DFT results

crystal	space group	case	theory	average volume per atom [A^3/atom]	observed
SnC (tin carbide)	No. 160	-	rev-vdW-DF2	17.4	-
Li2NbO6Ta	No. 146	under uniaxial strain of +1.6% in the [11-20] direction	PET-MAD-S 1.6 (machine-learned potential)	10.6	-
In3GaTeSe3	P3m1	-1.2% uniaxial strain along [1-100]	PBE+D3(BJ)	29.2	-
AlNbRu2	No. 123	-	DFT (r2SCAN)	14.6	AlNbRu2 (Fm-3m): volume 14.43 Å³/atom (diffraction)
Mo2SSe3	Imm2	-	PET-OMAD-S+D3(BJ) (machine-learned potential)	18.1	-
Ge3N8Si3	No. 174	under biaxial strain of +1.6% in the (11-20) plane	PET-OMat-S (machine-learned potential)	11.8	-
Sn4S3Se	Imm2	-2% uniaxial strain along [100]	rev-vdW-DF2	24.6	-
spinel cadmium indium selenide	No. 227	-	PET-MAD-S 1.6 (machine-learned potential)	26.6	-
HfN6Zr5	No. 187	-	DFT (PBE)	12.0	-
YInO3 (yttrium indium oxide)	No. 155	-	SevenNet-0 (machine-learned potential)	14.2	YInO3 (P63cm): volume 13.86 Å³/atom (diffraction)
Ba2MoO8RuSr2	No. 38	under biaxial strain of -2% in the (001) plane	SevenNet-l3i5 (machine-learned potential)	15.0	-
fluorite zirconia	-	-	DFT (PBEsol)	10.9	volume 11.34 Å³/atom (diffraction)